When orthorhombic Sc$_2$Se$_3$ (Fddd, #70) (-1.5% axial strain in the [001] direction) is calculated with MACE-MPA-0 (machine-learned potential), the volume per atom is 24 Å^3/atom. We ran HSE06 hybrid DFT on hexagonal Ti$_6$RuTeSe (P-6, #174) and found that its volume per atom is 17 Å^3/atom. When tetragonal Sc$_2$Ag (I4/mmm, #139) is calculated with MS1, the volume per atom is 22 Å^3/atom. We ran PET-OMAD-S+D3(BJ) (machine-learned potential) on CBr4N2S3 (Pna21) (at 1 GPa) and found that its volume per atom is 20 Å^3/atom. We ran DFT (PBEsol) on rhombohedral BaAl$_2$TiO$_6$ (R-3, #148) and found that its volume per atom is 13 Å^3/atom. When orthorhombic Ru$_3$CoAl$_4$ (Cmmm, #65) is calculated with r2SCAN meta-GGA, the volume per atom is 13 Å^3/atom. We ran r2SCAN meta-GGA on tetragonal Sr$_2$ScNbO$_6$ (P4/mcc, #124) and found that its volume per atom is 13 Å^3/atom. We ran MACE-MPA-0 (machine-learned potential) on MnAl12 (Im-3) (-1.5% biaxial strain in the (001) plane) and found that its volume per atom is 15 Å^3/atom. We ran DFT (PBEsol) on monoclinic LaScO$_3$ (P2/c, #13) and found that its volume per atom is 13 Å^3/atom. Measurements on LaScO3 (Pnma) find a volume of 13.31 Å³/atom (diffraction). When orthorhombic TiSiC$_2$ (Pmm2, #25) is calculated with DFT (PBEsol), the volume per atom is 11 Å^3/atom. We ran PET-OMat-S (machine-learned potential) on monoclinic CoPd$_2$RuGe$_8$ (C2, #5) and found that its volume per atom is 17 Å^3/atom. When monoclinic NbAs$_2$ (C2/m, #12) ((100) in-plane biaxial strain of -1%) is calculated with SevenNet-l3i5+D3(BJ) (machine-learned potential), the volume per atom is 18 Å^3/atom. As measured, unstrained NbAs2 (C2/m) has a volume of 18.01 Å³/atom (295 K, diffraction). When monoclinic CoV$_2$S$_6$ (C2/m, #12) is calculated with rev-vdW-DF2, the volume per atom is 17 Å^3/atom. We ran PET-OMat-S (machine-learned potential) on CaCo2Sn2 (I4/mmm) and found that its volume per atom is 20 Å^3/atom. We ran SevenNet-0 (machine-learned potential) on trigonal AcMnTeO$_6$ (P-31m, #162) (remark: not the ground state) and found that its volume per atom is 15 Å^3/atom. When hexagonal CsY$_2$TlTe$_4$ (P-6m2, #187) ((0001) in-plane biaxial strain of -1.2%) is calculated with PET-OMat-S (machine-learned potential), the volume per atom is 37 Å^3/atom.